Calculated properties

1. bismuth telluride (Bi₂Te₃) [R3̄m], +1.6% biaxial strain parallel to (0001): PBE+D3(BJ) lattice parameter along the a axis 4.463 angstrom, c lattice constant 29.70 angstrom, density ρ 7.785 g/cm³, mean nearest-neighbour distance 3.118 angstrom, distance from tellurium to the closest atom in its first coordination shell 3.084 angstrom, longest center-to-vertex distance in the Te coordination polyhedron 3.256 angstrom [experimental value: unstrained Bi2Te3 (R-3m): density 7.73 g/cm³ (298 K); unstrained Bi2Te3 (Sb2Te3 type, R-3m): a = 4.35, c = 30.3 Å]
2. orthorhombic perovskite lanthanum indate, +2% biaxial strain parallel to (001): DFT (PBE) lattice parameter along the a axis 6.131 angstrom, unit-cell parameter b 8.513 angstrom, c lattice constant 5.659 angstrom, density ρ 6.784 g/cm³, mean nearest-neighbour distance 2.238 angstrom, distance from indium to the closest atom in its first coordination shell 2.187 angstrom [experimental value: LaInO3 (Pnma): a = 5.938, b = 8.214, c = 5.723 Å (295 K, X-ray diffraction, on the paper's own axes)]
3. TiTaRuCu [F4̄3m], under 4 GPa pressure: DFT (PBE) lattice parameter along the a axis 6.203 angstrom, density ρ 10.95 g/cm³, mean nearest-neighbour distance 2.686 angstrom, distance from copper to the closest atom in its first coordination shell 2.686 angstrom, longest center-to-vertex distance in the Cu coordination polyhedron 2.686 angstrom, volume change -1.971 %
4. BaPbSn2O6 [Amm2], +2% biaxial strain in the (001) plane: DFT (PBE) lattice parameter along the a axis 8.488 angstrom, unit-cell parameter b 6.003 angstrom, c lattice constant 5.854 angstrom, density ρ 7.549 g/cm³, mean nearest-neighbour distance 2.203 angstrom, distance from barium to the closest atom in its first coordination shell 2.906 angstrom
5. ZrPt₂NiSi₄ [Pm], +1.2% uniaxial deformation along [001]: DFT (PBEsol) lattice parameter along the a axis 5.620 angstrom, unit-cell parameter b 3.550 angstrom, c lattice constant 6.114 angstrom, density ρ 8.883 g/cm³, mean nearest-neighbour distance 2.426 angstrom, distance from zirconium to the closest atom in its first coordination shell 2.576 angstrom
6. TiVO₄ [I4̄m2], +0.75% biaxial strain parallel to (001): DFT-LDA lattice parameter along the a axis 3.749 angstrom, c lattice constant 9.116 angstrom, density ρ 4.220 g/cm³, mean nearest-neighbour distance 1.901 angstrom, distance from titanium to the closest atom in its first coordination shell 1.912 angstrom, longest center-to-vertex distance in the Ti coordination polyhedron 1.983 angstrom
7. GeSi₃ [R3m]: DFT (PBE) lattice parameter along the a axis 3.911 angstrom, c lattice constant 19.16 angstrom, density ρ 3.079 g/cm³, mean nearest-neighbour distance 2.380 angstrom
8. Ru₂Cl₃Br₃ [Pm]: PBE+D3(BJ) lattice parameter along the a axis 6.296 angstrom, unit-cell parameter b 5.731 angstrom, c lattice constant 10.86 angstrom, density ρ 4.647 g/cm³, mean nearest-neighbour distance 2.412 angstrom, cell angle beta (conventional cell) 91.05 degrees
9. Ge₃Si [R3m]: DFT (PBE) lattice parameter along the a axis 4.014 angstrom, c lattice constant 19.66 angstrom, density ρ 4.465 g/cm³, mean nearest-neighbour distance 2.441 angstrom
10. Al₃PAs₂ [P3m1], +1.5% biaxial strain parallel to (112̄0): DFT (PBE) lattice parameter along the a axis 4.036 angstrom, c lattice constant 19.88 angstrom, density ρ 3.136 g/cm³, mean nearest-neighbour distance 2.445 angstrom, distance from phosphorus to the closest atom in its first coordination shell 2.411 angstrom, longest center-to-vertex distance in the P coordination polyhedron 2.455 angstrom
11. Cd5S3SeTe [Imm2], at 8 GPa: DFT (PBE) lattice parameter along the a axis 4.190 angstrom, unit-cell parameter b 4.190 angstrom, c lattice constant 28.81 angstrom, density ρ 5.679 g/cm³, mean nearest-neighbour distance 2.514 angstrom
12. NiSi3P4 [I-42m]: DFT (PBEsol) lattice parameter along the a axis 5.163 angstrom, c lattice constant 10.35 angstrom, density ρ 3.211 g/cm³, mean nearest-neighbour distance 2.191 angstrom [experimental value: a = 5.155, c = 10.345 Å (tetragonal famatinite type, 300 K, powder XRD)]
13. Hf₂Zr₃N₅ [C2/m]: DFT (PBEsol) lattice parameter along the a axis 10.62 angstrom, unit-cell parameter b 3.202 angstrom, c lattice constant 7.851 angstrom, density ρ 10.02 g/cm³, mean nearest-neighbour distance 2.238 angstrom, cell angle beta (conventional cell) 119.5 degrees
14. Ga₂AlInO₆ [R3]: DFT (PBEsol) lattice parameter along the a axis 5.069 angstrom, c lattice constant 13.59 angstrom, density ρ 6.215 g/cm³, mean nearest-neighbour distance 1.932 angstrom, distance from indium to the closest atom in its first coordination shell 2.082 angstrom, longest center-to-vertex distance in the In coordination polyhedron 2.280 angstrom
15. Na2Mg5Sn3 [I4/mmm], +0.75% biaxial strain in the (001) plane: DFT (PBEsol) lattice parameter along the a axis 4.692 angstrom, c lattice constant 23.27 angstrom, density ρ 3.396 g/cm³, mean nearest-neighbour distance 2.985 angstrom, distance from magnesium to the closest atom in its first coordination shell 2.865 angstrom, longest center-to-vertex distance in the Mg coordination polyhedron 3.554 angstrom
16. BiPd [Cmc2₁]: DFT (PBEsol) lattice parameter along the a axis 8.765 angstrom, unit-cell parameter b 7.196 angstrom, c lattice constant 10.59 angstrom, density ρ 12.54 g/cm³, mean nearest-neighbour distance 2.850 angstrom, distance from bismuth to the closest atom in its first coordination shell 2.845 angstrom [experimental value: a = 8.707, b = 7.203, c = 10.662 Å (diffraction, on the paper's own axes); BiPd (sobolevskite, P63/mmc): density 11.88 g/cm³ (X-ray density)]